{"compound": "Mg₃SSeTe", "space_group": "P3m1", "method": "PBE", "elastic Debye temperature [K]": 248.2}
{"compound": "trisodium vanadate (Na₃VO₄)", "space_group": "I4̄2m", "method": "PET-OMat-S (machine-learned potential)", "volume [Å³ per atom]": 15}
{"compound": "Pd₄GeSi", "space_group": "P6̄m2", "method": "PBEsol", "density [g/cm³]": 10.23, "mean distance to the nearest neighbour [Å]": 2.536, "lattice constant a [Å]": 4.210, "lattice constant c [Å]": 5.565, "mean distance from the Pd site to its first shell of neighbours [Å]": 2.733}
{"compound": "PdAuSn₄Sb₄", "space_group": "C222", "method": "PBE", "density of states within about 0.2 eV of the Fermi level [states/eV per atom]": 0.475}
{"compound": "MgZnO₂", "space_group": "P3m1", "method": "r²SCAN", "calculated band gap [eV]": 1.8, "expt.": "Mg0.5Zn0.5O (alloy): band gap 4.5 eV (film, metastable solid solution)"}
{"compound": "TiSiC₂", "space_group": "P3m1", "system": "uniaxial strain ∥ [0001]: -0.5%", "method": "PBEsol", "remark": "doubtful", "static dielectric constant": 23}
{"compound": "Hf₂Ge₂PI", "space_group": "P4mm", "system": "in the Hf₂Si₂PI lattice", "method": "r²SCAN", "calculated band gap [eV]": 0.0}
{"compound": "L12 NaPb₃", "method": "r²SCAN", "density of states within about 0.2 eV of the Fermi level [states/eV per atom]": 0.483, "shear modulus (Hill average) [GPa]": 12.61, "Young's modulus (Hill average) [GPa]": 34.02, "elastic constant C11 [GPa]": 50.07, "elastic constant C12 [GPa]": 31.12, "elastic constant C44 [GPa]": 15.28}
{"compound": "IrPdNi2Si4", "space_group": "Pm", "method": "SevenNet-0 (machine-learned potential)", "formation energy [eV per atom]": -0.6}
{"compound": "Sr₂HfRuO₆", "space_group": "I4/m", "system": "+2% isotropic strain within the (100) plane", "method": "PBEsol", "lattice constant c [Å]": 8.201, "density [g/cm³]": 7.055, "mean distance to the nearest neighbour [Å]": 2.123, "shortest distance from Hf to its first shell of neighbours [Å]": 2.047, "longest distance from Hf to its first shell of neighbours [Å]": 2.083, "strain normal to the (100) plane [%]": -1.683}
{"compound": "MnFe₇", "space_group": "Cmmm", "system": "+0.5% isotropic strain within the (010) plane", "method": "LDA (VWN)", "calculated band gap [eV]": 0.0}
{"compound": "ScTaP₂Cl₂", "space_group": "P2/m", "method": "PBE+D3(BJ)", "formation energy [eV per atom]": -0.8}
{"compound": "HfGeSiO₆", "space_group": "P2", "method": "mBJ", "remark": "doubtful", "hole mass (harmonic mean over directions) [m_e]": 3.785}
{"compound": "InS", "space_group": "C2/m", "method": "GW (G0W0@PBE)", "calculated smallest direct gap [eV]": 2.041, "expt.": "InS (orthorhombic, Pnnm): smallest direct gap 2.58 eV (single crystal, 10 K, optical absorption)"}
{"compound": "Ca₃HfTiO₇", "space_group": "I4mm", "method": "mBJ", "mean electron effective mass [electron masses]": 0.92}
{"compound": "C14 Laves phase TiFe₂", "method": "PBE", "remark": "doubtful", "density [g/cm³]": 6.945, "mean distance to the nearest neighbour [Å]": 2.497, "lattice constant a [Å]": 4.766, "lattice constant c [Å]": 7.756, "mean distance from the Fe site to its 6 nearest neighbours [Å]": 2.386, "expt.": "a = 4.787, c = 7.815 Å (MgZn2 type, X-ray diffraction)"}
{"compound": "Cs₂NiO₂", "space_group": "I4/mmm", "method": "SevenNet-l3i5+D3(BJ) (machine-learned potential)", "volume [Å³ per atom]": 26}
{"compound": "LiPdAl₂", "space_group": "Fm3̄m", "method": "PBEsol", "volume [Å³ per atom]": 14, "expt.": "volume 13.81 Å³/atom (diffraction)"}
{"compound": "BaCaTi₂O₆", "space_group": "P4/mmm", "system": "-2.4% isotropic strain within the (110) plane", "method": "rigid-ion Morse (force field)", "energy relative to the unstrained cell [meV/atom]": 16.31, "mean in-plane stress, positive in tension [GPa]": -9.312}
{"compound": "NiAg₉", "space_group": "P6̄m2", "method": "MACE-MPA-0 (machine-learned potential)", "lowest optical phonon at the zone centre (negative if imaginary) [cm⁻¹]": 20.68}
{"compound": "Zn4Ta2O9", "space_group": "P-3c1", "system": "-1% biaxial strain in the (0001) plane", "method": "r²SCAN", "strain normal to the (0001) plane [%]": 0.817}
{"compound": "Zn2SnGeO6", "space_group": "R3", "method": "GW (G0W0@PBE)", "calculated smallest direct gap [eV]": 2.612}
{"compound": "HfZrSi2O8", "space_group": "C222", "method": "CHGNet 0.3.0 (machine-learned potential)", "volume [Å³ per atom]": 12}
{"compound": "FeCoPtNi", "space_group": "Pmmm", "method": "PBE", "net magnetic moment [μB per atom]": 1.4, "expt.": "FeCoPtNi (alloy, Fm-3m): saturation moment per atom 1.452 μB (50 K, isothermal magnetization)"}
{"compound": "HfZrO4", "space_group": "Cmmm", "system": "+1% biaxial strain in the (001) plane", "method": "PBE", "remark": "without LO-TO splitting", "highest zone-center phonon frequency [cm⁻¹]": 746}
{"compound": "RhCuAl₄", "space_group": "I422", "method": "PBEsol", "volume [Å³ per atom]": 15}
{"compound": "GeZnSe₂", "space_group": "P4mm", "system": "at 6 GPa", "method": "r2SCAN+rVV10", "density of states within about 0.2 eV of the Fermi level [states/eV per atom]": 0.296, "mean Fermi velocity [10⁵ m/s]": 4.856}
{"compound": "NbWS₄", "space_group": "Cm", "system": "+2.4% isotropic strain within the (100) plane", "method": "GFN1-xTB (tight binding)", "volume [Å³ per atom]": 17}
{"compound": "Cs₂HgTe", "space_group": "Fm3̄m", "method": "PBEsol", "static dielectric constant": 14}
{"compound": "manganese metal (Mn)", "space_group": "Fm3̄m", "system": "relaxed from Fmmm", "method": "PBE", "volume [Å³ per atom]": 11, "expt.": "Mn (I-43m): volume 12.20 Å³/atom (diffraction)"}
{"compound": "Ti2CO2", "space_group": "I-4m2", "system": "+2% uniaxial strain along [100]", "method": "PBEsol", "remark": "without LO-TO splitting", "highest zone-center phonon frequency [cm⁻¹]": 715}
{"compound": "bismuth trisulfide (Bi₂S₃)", "system": "2D sheet", "method": "PBE", "ionization potential [eV]": 6.5}